DFT results

Q: What does GFN1-xTB (tight binding) give for Ga3BP4 (Amm2)?
A: The atomic volume is 19.9 Å^3/atom.

Q: What does DFT (LDA) give for Mo3Cu (Pm-3n)?
A: The density of states within about 0.2 eV of the Fermi energy is 0.839 states/eV per atom.

Q: What does DFT-PBEsol give for AlCo$_4$Ti$_5$ (P4/mmm)?
A: The bulk elastic modulus is 156 GPa.

Q: What does vdW-DF2 give for Al$_4$Pt$_2$V (R$\bar{3}$m) (remark: not the ground state)?
A: The density of states within about 0.4 eV of the Fermi energy is 0.474 states/eV per atom and the maximum site-projected spin moment is 2.031 μ_B.

As measured, W2B (I4/mcm) at ambient pressure has a volume of 12.26 Å³/atom (diffraction).
Task: estimate the PET-OMat-S (machine-learned potential) result for W$_2$B (I4/mcm) (P = 6 GPa).
Answer: atomic volume 12.2 Å^3/atom

Q: What does DFT-r2SCAN give for YAgS$_2$O$_8$ (C2/m)?
A: The mean bond length between the Y site and its 6 nearest neighbours is 2.245 Å.

Task: estimate the HSE12 result for GaPb$_2$NaO$_4$ (I$\bar{4}$2m) (at the lattice parameters of NaCd$_2$GaO$_4$).
Answer: calculated minimum vertical band gap 2.297 eV

Q: What does DFT-HSE06 give for KGa6 (Pm-3m)?
A: The E$_{form}$ is 0.04 eV per atom.

Q: What does DFT-PBEsol give for V2FeCo (P4/mmm) (on the lattice of Ti2FeCo)?
A: The calculated bandgap is 0.00 eV.

Q: What does DFT-HSE06 give for Cu$_2$CaO$_3$ (Pmmn) (+3% uniaxial deformation along [100])?
A: The atomic volume is 12.5 Å^3/atom.

Task: estimate the HSEsol result for C$_4$H$_9$N$_7$ (P2$_1$/m) (P = 2 GPa).
Answer: calculated bandgap 6.26 eV

Task: estimate the DFT-r2SCAN result for InAl$_3$Ru$_2$Ag (Amm2) (ε$_{biax}$ = +1.2% in the (001) plane).
Answer: density of states within about 0.4 eV of the Fermi energy 0.377 states/eV per atom, strain energy per atom 2.251 meV/atom and ⟨σ$_∥$⟩ (tension positive) 2.071 GPa

Task: estimate the TPSS result for hcp Mg (P63/mmc) (+3% biaxial strain in the (0001) plane, other dimensions held) (remark: doubtful).
Answer: density of states within about 0.2 eV of the Fermi energy 0.402 states/eV per atom and strain energy per atom 10.49 meV/atom

Q: What does DFT-PBEsol give for ordered CuCo$_2$Sn$_{0.75}$Si$_{0.25}$ (R$\bar{3}$m) (P = 2 GPa) (remark: doubtful: the average over energy may be far from the value at the Fermi level itself, and can even change the other way)?
A: The density of states within about 0.4 eV of the Fermi energy is 1.064 states/eV per atom.

Task: estimate the DFT-PBEsol result for Ti$_2$AlAuO$_6$ (P4/mmm) (P = 6 GPa).
Answer: atomic volume 10.6 Å^3/atom

Task: estimate the HSEsol result for CuCo$_2$Ti$_3$ (P4/mmm) (+2.25% shear, axes [001] and [100]).
Answer: calculated bandgap 0.00 eV

Task: estimate the MACE-MPA-0 (machine-learned potential) result for AlZnAgPd (P$\bar{4}$3m).
Answer: G$_{VRH}$ 27.59 GPa, VRH-averaged elastic modulus E 76.36 GPa, highest Γ-point phonon frequency of the simulation cell 254.7 cm-1, energy difference ΔE with respect to the F$\bar{4}$3m ordered configuration -9.904 meV/atom, ν$_H$ 0.384 and polycrystalline P-wave velocity 4.195 km/s

Task: estimate the SCAN result for Au$_8$WNb (P4/m).
Answer: E$_{form}$ 0.15 eV per atom

Q: What does DFT-PBEsol give for ordered AlP$_{0.25}$As$_{0.75}$ (Amm2)?
A: The calculated bandgap is 1.18 eV.

Task: estimate the SevenNet-l3i5 (machine-learned potential) result for Ni$_2$MnZr (Pmmm) (remark: not the ground state).
Answer: Θ$_D$ (elastic) 355.7 K

Task: estimate the GLLB-SC result for Zn$_3$SeTe$_2$ (C222) (ε$_{biax}$ = -1.5% in the (001) plane).
Answer: m$_e$* 0.07 m_0

Task: estimate the DFT-HSE06 result for Ga$_2$TiCd (P4/mmm).
Answer: bulk elastic modulus 102 GPa

Q: What does PET-OMat-S (machine-learned potential) give for NbB (Pnma)?
A: The bulk elastic modulus is 262 GPa.

Task: estimate the DFT-HSE06 result for GaZnF$_5$ (Immm) (-3% uniaxial deformation along [100]).
Answer: unit-cell parameter a 3.600 Å, cell length b 6.399 Å, c-axis length 7.603 Å, theoretical density 4.362 g/cm3, mean NN distance 1.875 Å and shortest F–neighbor distance in the first coordination shell 1.800 Å